According to DFT-r2SCAN, fluorite-type Al2Cu (Fm-3m) has an atomic volume of 15.7 Å³/atom. Measurements on Al2Cu (I4/mcm) find a volume of 14.96 Å³/atom (diffraction).
According to DFT-PBEsol, trigonal GaIn2N3 (P3m1) has an atomic volume of 14.1 Å³/atom.
At the PBE+D3(BJ) level, InGaSb2 (P3m1) shows an atomic volume of 32.3 Å³/atom.
According to EAM (force field), orthorhombic WMo3 (Cmmm) has an atomic volume of 15.7 Å³/atom.
At the SevenNet-0 (machine-learned potential) level, rhombohedral Hf2Zr5N7 (R-3m) shows an atomic volume of 12.1 Å³/atom.
According to DFT (LDA), cubic Ni3ZnB (Pm-3m) has an atomic volume of 10.4 Å³/atom.
According to GFN1-xTB (tight binding), monoclinic Ga5AlN6 (Cm) (+2.4% (001) biaxial strain) has an atomic volume of 13.3 Å³/atom.
According to revPBE+D3(BJ), Hg2SeS (P-4m2) (-3.6% biaxial strain in the (100) plane) has an atomic volume of 26.6 Å³/atom.
At the rev-vdW-DF2 level, BP (P-6m2) shows an atomic volume of 16.0 Å³/atom. In experiments on BP (F-43m), the volume is 11.68 Å³/atom (diffraction).
According to MACE-MPA-0 (machine-learned potential), monoclinic NbTi3O8 (C2/m) (-2.4% axial strain in the [100] direction) has an atomic volume of 11.1 Å³/atom.
At the DFT-PBEsol level, rhombohedral HfSnNO (R3m) shows an atomic volume of 15.7 Å³/atom.
According to SevenNet-l3i5 (machine-learned potential), TiWPtAl (P4mm) has an atomic volume of 15.4 Å³/atom.
At the DFT-r2SCAN level, monoclinic HfTiSe4 (P21/c) (6 GPa) shows an atomic volume of 21.7 Å³/atom.
At the DFT-PBE level, orthorhombic Sn2SiGeO8 (Immm) (+1% (001) biaxial strain) shows an atomic volume of 10.9 Å³/atom.
According to PET-MAD-S 1.6 (machine-learned potential), B2 MgPd (+1% axial strain in the [001] direction) has an atomic volume of 15.7 Å³/atom. When unstrained MgPd (Pm-3m) is measured, the volume is 15.19 Å³/atom (diffraction).
At the MACE-MPA-0 (machine-learned potential) level, tetragonal Ba2TaSnO6 (P4/mmm) shows an atomic volume of 15.3 Å³/atom.
According to DFT-PBE, tetragonal Ga3P2Sb (I-4m2) has an atomic volume of 23.8 Å³/atom.
According to PET-OMat-S (machine-learned potential), tetragonal Fe3MnPtNi (P4mm) (-1.5% (001) biaxial strain) has an atomic volume of 11.5 Å³/atom.
According to DFT-PBEsol, 2H-SiC (P63mc) (+1% biaxial strain in the (11-20) plane) has an atomic volume of 10.6 Å³/atom. When unstrained SiC (P63mc) is measured, the volume is 10.34 Å³/atom (diffraction).
At the DFT-PBEsol level, antifluorite dimagnesium plumbide (+0.75% (001) biaxial strain) shows an atomic volume of 27.3 Å³/atom. In experiments on unstrained Mg2Pb (Fm-3m), the volume is 26.62 Å³/atom (diffraction).
At the r2SCAN+D3(BJ) level, hexagonal AlBN2 (P-6m2) (1 GPa) shows an atomic volume of 11.8 Å³/atom.
According to DFT-r2SCAN, zinc blende gallium(III) antimonide (-2% (001) biaxial strain) has an atomic volume of 28.0 Å³/atom.
At the DFT-PBE level, tetragonal HfZr2TiS8 (P-4m2) shows an atomic volume of 20.1 Å³/atom.
According to DFT-PBEsol, cubic LiBaTiNbO6 (F-43m) has an atomic volume of 12.3 Å³/atom.
At the PET-OMAD-S (machine-learned potential) level, Sn2GeSi (P-4m2) (+1% uniaxial strain along [110]) shows an atomic volume of 27.8 Å³/atom.
At the MACE-MPA-0 (machine-learned potential) level, antiperovskite CdCNi3 shows an atomic volume of 11.5 Å³/atom.
At the MACE-MPA-0 (machine-learned potential) level, tetragonal Cd2TeS (P4/mmm) shows an atomic volume of 25.1 Å³/atom.
At the MACE-MPA-0 (machine-learned potential) level, tetragonal MnHgTe2 (P-4m2) (remark: not the ground state) shows an atomic volume of 34.8 Å³/atom.
At the rev-vdW-DF2 level, monoclinic SnGe7S2Se6 (Pm) (-1.6% (001) biaxial strain) shows an atomic volume of 22.8 Å³/atom.
At the DFT (LDA) level, ilmenite CdTiO3 (R-3) (+2% biaxial strain in the (0001) plane) shows an atomic volume of 11.7 Å³/atom. Experimentally, unstrained CdTiO3 (R-3) has a volume of 11.85 Å³/atom (diffraction).
According to PW91, GaInAsBi (R3m) has an atomic volume of 31.8 Å³/atom.
At the optB88-vdW level, rock-salt HfC (Fm-3m) shows an atomic volume of 12.5 Å³/atom.